DFT results

DFT-r2SCAN run on Ti6CN5 (P2/m), -3% uniaxial strain along [010] finished: longest N–neighbour distance in the first coordination sphere = 2.166 Å, avg. transverse strain εT = 0.721 %
HSE06@PBE run on hexagonal SiO2 (P6222, No. 180) finished: calculated energy gap = 7.53 eV [experiment: SiO2 (quartz, P3121): band gap 9.0 eV (approximate)]
DFT-PBE run on MoMn (Cmmm) finished: magnetic moment = 0.70 Bohr magnetons per atom
GFN1-xTB (tight binding) run on rock-salt AlAs, (001)-plane biaxial strain: +3%, cell clamped out of plane finished: E_strained − E_unstrained = 20.18 meV per atom, mean in-plane stress σ∥ (positive = tensile) = 5.657 GPa
DFT-PBEsol run on tetragonal Ti2MoN3 (I4/mmm, No. 139) finished: heat of formation = -1.41 eV atom⁻¹
DFT-PBEsol run on Hf2ZrC3 (I4/mmm) finished: heat of formation = -0.99 eV atom⁻¹
DFT-PBEsol run on monoclinic BiS2 (C2/m, No. 12), [100] axis strained by +1.6%, remaining dimensions unchanged finished: electron band mass = 0.36 m_e
MACE-MPA-0 (machine-learned potential) run on half-Heusler TiCoSb (F-43m, No. 216), under an applied pressure of 2 GPa (remark: without LO-TO splitting) finished: top zone-centre optical mode = 237 cm^-1 [experiment: TiCoSb (half-Heusler, F-43m) at ambient pressure: highest zone-centre phonon 264 cm⁻¹ (300 K, Raman spectroscopy)]
DFT (LDA) run on hexagonal WCrSe4 (P-6m2, No. 187) finished: hole conductivity effective mass (directional harmonic mean) = 1.498 m_e
DFT-PBEsol run on In3Ga2N5 (Cm), +1.5% uniaxial strain along [010] finished: longest In–neighbour distance in the first coordination sphere = 2.176 Å, avg. transverse strain εT = -0.437 %
revPBE run on tetragonal IrPt2CuAl2 (P-4m2, No. 115) (remark: doubtful) finished: density of states within about 0.2 eV of the Fermi energy = 0.472 states/eV per atom
DFT-PBE run on orthorhombic LiAg3O2 (Ibam, No. 72), (001) in-plane biaxial strain of -1% finished: electron band mass = 1.23 m_e
PBEsol+SOC run on Zr4WC5 (R-3m) finished: density of states within about 0.2 eV of the Fermi energy = 0.246 states/eV per atom
DFT-PBE run on TiVO3 (R-3) finished: lattice constant a = 5.052 Å, lattice parameter c = 14.05 Å, theoretical density = 4.708 g/cm³, ⟨dNN⟩ = 1.961 Å
DFT-PBE run on VSnSe4, nanosheet, under an in-plane biaxial strain of +1.6% finished: WF = 5.52 eV
DFT (LDA) run on hexagonal TiO2 (P6422, No. 181), (0001) in-plane biaxial strain of -1% finished: electron band mass = 1.12 m_e [experiment: unstrained TiO2 (anatase, I41/amd): electron mass 1 m_e (approximate)]
PET-MAD-S 1.6 (machine-learned potential) run on hexagonal LaCl3, (0001) in-plane biaxial strain of -1.6% finished: volume per atom = 26.5 Å³/atom
HSE06@PBE run on monoclinic Mg2Cd3STe4 (Cm, No. 8) finished: calculated Eg^dir = 1.821 eV
PET-OMAD-S (machine-learned potential) run on wurtzite ZnS, [11-20] axis strained uniaxially by +2.4% finished: volume per atom = 19.4 Å³/atom [experiment: unstrained ZnS (P63mc): volume 19.81 Å³/atom (diffraction)]
r2SCAN+rVV10 run on Hf3ZrO8 (Pmm2), -1.5% biaxial strain in the (010) plane finished: electron band mass = 1.01 m_e
LAK run on cubic CuPdNiGa (F-43m, No. 216), under an applied pressure of 2.5 GPa finished: density of states within about 0.2 eV of the Fermi energy = 0.516 states/eV per atom, average Fermi velocity = 5.745 10⁵ m/s
DFT (LDA) run on orthorhombic Sr3ZrTi2O9 (Cmmm, No. 65) finished: heat of formation = -3.60 eV atom⁻¹
DFT-PBE run on orthorhombic KScSn2O6 (Amm2, No. 38) finished: volume per atom = 13.8 Å³/atom
DFT-HSE06 run on HfSnSeS3, nanosheet, uniaxial strain εyy = +1.6%, y in-plane and ⊥ shortest lattice vector finished: calculated energy gap = 0.91 eV
DFT (LDA) run on tetragonal Pb2ScTaO6 (P4/mmm, No. 123), using the Ba2ScTaO6 cell parameters finished: ⟨dNN⟩ = 2.149 Å, average Pb-site bond length (12 nearest neighbors) = 2.896 Å
PBE+D3(BJ) run on hexagonal Cs3CuO (P63/mmc, No. 194), [1-100] axis strained by +1%, remaining dimensions unchanged finished: calculated Eg^dir = 1.383 eV
r2SCAN+rVV10 run on AlGa2N3 (Fmm2) finished: hole conductivity effective mass (directional harmonic mean) = 0.959 m_e
DFT-PBE run on MoSeTe, sheet, +1.2% biaxial strain in its plane finished: softest optical mode frequency at q = 0 (negative if unstable) = 132.5 cm^-1
RPBE run on CeHfO4 (C2/c) (remark: doubtful: it includes the strain energy of another functional's geometry) finished: heat of formation = -3.18 eV atom⁻¹
PBE+D3(BJ) run on rock-salt RbBr (Fm-3m) finished: electron band mass = 0.37 m_e
DFT-PBEsol run on cubic CsKPtF6 (F-43m, No. 216), [111] axis strained uniaxially by +3% finished: E_strained − E_unstrained = 0.055 meV per atom, applied uniaxial stress (σ > 0 for tension) = 0.197 GPa
DFT-PBEsol run on L12-ordered Au3Cu, [001] axis strained uniaxially by -1% finished: softest optical mode frequency at q = 0 (negative if unstable) = 86.31 cm^-1